Simulation summary

With DFT (PBEsol), we obtain for MgZnSe2 (space group Cm) a formation energy of -0.9 eV per atom.

Calculations on Ba4H4At3Cl (space group I4mm) with SCAN+rVV10 yield a formation energy of -1.5 eV per atom.

Calculations on Cu2HgPbS2Se2 (space group Fmm2) with DFT-LDA (remark: doubtful: it includes the strain energy of another functional's geometry) yield a formation energy of -0.2 eV per atom.

Calculations on Ag2Cu3Zn (space group P4/mmm) with r2SCAN+rVV10 yield a formation energy of 0.0 eV per atom.

Calculations on Ni2Cu3 (space group C2/m) with r2SCAN meta-GGA yield a formation energy of 0.0 eV per atom.

With DFT (PBEsol), we obtain for CdGeN2 (space group I-42d) a formation energy of -0.1 eV per atom.

With DFT-LDA, we obtain for BaMgCu2 (space group R-3m) a formation energy of 0.0 eV per atom.

Calculations on CaZnCu (space group P4/nmm) with HSE06 hybrid DFT (remark: doubtful: it includes the strain energy of another functional's geometry) yield a formation energy of -0.1 eV per atom.

With HSE06 hybrid DFT, we obtain for Nb5Ni (space group P4/mmm) a formation energy of 0.0 eV per atom.

As measured, IrAl (Pm-3m) has a formation enthalpy of -185 kJ/mol (give or take 0.018, by direct synthesis calorimetry). With HSE06 hybrid DFT, we obtain for IrAl (space group P4/mmm) (remark: doubtful: it includes the strain energy of another functional's geometry) a formation energy of -1.2 eV per atom.

Calculations on LiTaOsSi (space group F-43m) with SCAN yield a formation energy of -0.6 eV per atom.

Calculations on BaCaCuGe (space group R3m) with PET-OMat-S (machine-learned potential) yield a formation energy of -0.3 eV per atom.